First-principles data

In₂GaBP₄ (Pm, #6) by r²SCAN → softest optical mode frequency at q = 0 (negative if unstable) 63.31 cm^-1
Li₇Ni (Fm3̄m, #225) by PBEsol+DMFT → maximum dynamically screened moment of a d shell in the paramagnetic state 0.189 μB, maximum short-time (τ = 0) d-shell moment 0.945 μB, quasiparticle mass enhancement factor m*/m_b 1.267
LaPdSn (P-62m), +4.5% uniaxial strain along [11-20] by CHGNet 0.3.0 (machine-learned potential) → softest optical mode frequency at q = 0 (negative if unstable) 31.56 cm^-1
SeO₂ (P2₁2₁2₁, #19) by r²SCAN → volume per atom 15.2 Å³ per atom [experiment: SeO2 (P42/mbc): volume 14.65 Å³/atom (173 K, diffraction)]
In₂Ni₉Sb (P3̄m1, #164) by r²SCAN → calculated density 9.677 g/cm³, average nearest-neighbor distance 2.593 Å, a-axis length 5.224 Å, unit cell dimension c 6.386 Å, average bond length from In to its 12 closest atoms 2.616 Å, average bond length from Sb to its 12 closest atoms 2.600 Å
Mg₂AsP₇ (P1, #1), +2% (001) biaxial strain by r2SCAN+D3(BJ) → volume per atom 20.3 Å³ per atom
SnGe (P3m1, #156), at 1.5 GPa by HSE (remark: without LO-TO splitting) → highest optical phonon frequency at Γ 252 cm^-1
SrBa₂SeO₆ (Fm3̄m, #225) by HSE → calculated E_g 4.54 eV
GaCu₂Y₂ (Cmmm, #65) by MACE-MPA-0 (machine-learned potential) → E_f -0.41 eV atom⁻¹
Cs2ThPbSeS3 (Pm) by SG4 → mean clamped-ion dielectric constant 5.738, directionally averaged long-wavelength refractive index 2.395
Al₇Ru (Pmmm, #47) by HSE → calculated E_g 0.00 eV
Ru₇Ta (P6̄m2, #187) by HSE → average DOS within approximately ±0.2 eV of the Fermi level 0.658 states/eV per atom
HgMg₃S₄ (Cmmm, #65) by HSE → d_max from Mg to its first coordination shell 2.652 Å
Li2PbGeSe4 (I-42m) by evGW@r2SCAN (remark: doubtful: the result may have an error that comes from the set-up or the analysis) → calculated E_g 2.09 eV
Zn₂KBO₃Br₂ (R32, #155) by r²SCAN → volume per atom 22.4 Å³ per atom
InSr₂NaI₂Br₄ (P1, #1), at 0.5 GPa by HSE → calculated E_g 4.08 eV